Computed values

Calculations on SiSn (space group P-6m2) (-2.4% biaxial strain in the (0001) plane) with PBE0 yield a calculated band gap of 1.27 eV.
In the lab, TiPd3 (Pm-3m) shows a volume of 13.94 Å³/atom (diffraction). Calculations on L12 TiPd3 (space group Pm-3m) with PBEsol yield a volume of 14.5 Å³/atom.
Experiment gives GeO2 (P41212) a = 4.99, c = 7.06 Å (α-cristobalite type). Calculations on alpha-cristobalite germanium(IV) oxide with PBEsol (remark: doubtful) yield a lattice constant c of 7.185 Å.
With PBEsol, we obtain for TiAl2 (space group Fm-3m) an elastic constant C44 of 7.35 GPa, a Poisson's ratio (Hill average) of 0.449, a longitudinal speed of sound in a polycrystal of 5.441 km/s, a transverse speed of sound in a polycrystal of 1.663 km/s and an elastic Debye temperature of 210.1 K.
When BP (zincblende, F-43m) is measured, the band gap is 2.1 eV (300 K). With r2SCAN, we obtain for wurtzite boron monophosphide a calculated band gap of 1.20 eV.
With MS2, we obtain for columbium carbide (NbC) (space group Pm-3m) a density of states within about 0.2 eV of the Fermi level of 0.976 states/eV per atom.
Experimentally, unstrained Mg2Sn (Fm-3m) has a volume of 25.73 Å³/atom (diffraction). With PBEsol, we obtain for cubic dimagnesium stannide (-1% biaxial strain in the (001) plane) a volume of 25.3 Å³/atom.
With GLLB-SC, we obtain for GaAlN2 (space group R3m) a hole mass (harmonic mean over directions) of 0.554 m_e.
Experimentally, PbTe (Fm-3m) has a = 6.454 Å (fcc, 298 K) and a density of 8.16 g/cm³ (altaite, 293 K). With PBEsol, we obtain for altaite (lead monotelluride) a lattice constant a of 6.435 Å, a density of 8.347 g/cm³, a mean distance to the nearest neighbour of 3.217 Å and a mean distance from Te to its 6 nearest neighbours of 3.217 Å.
Calculations on strontium monoselenide (SrSe) (space group Fm-3m) (on the lattice of CaSe) with LDA yield a hole mass (harmonic mean over directions) of 0.342 m_e.
As measured, Hf (P63/mmc) at ambient pressure has a resistivity of 32.2 μΩ cm (293 K). With PBEsol, we obtain for hcp hafnium metal (at 1 GPa) a phonon-limited resistivity at 300 K of 29.4 μΩ cm.
In the lab, MgO (magnesia, Fm-3m) at ambient pressure shows a band gap of 7.8 eV. With B3LYP, we obtain for magnesium monoxide (MgO) (space group Fm-3m) (at 4.5 GPa) a calculated band gap of 7.23 eV.
As measured, Ta2Si (I4/mcm) has a formation enthalpy of -127 kJ/mol, or -0.438 eV/atom (298 K). Calculations on ditantalum silicide (Ta2Si) (space group I4/mcm) with r2SCAN yield an energy of formation of -0.60 eV/atom.
Calculations on TaVMoP3 (space group P3m1) with PBEsol yield a phonon-limited resistivity at 300 K of 22.7 μΩ cm.
In the lab, SiC (3C, F-43m) shows a smallest direct gap of 6.0 eV (298 K). Calculations on 6H-carborundum with PBE0@PBE yield a calculated smallest direct gap of 4.795 eV.
Calculations on Ca3NSb (space group Pm-3m) (+1.6% uniaxial strain along [001], other dimensions held) with PBEsol yield a calculated band gap of 0.31 eV.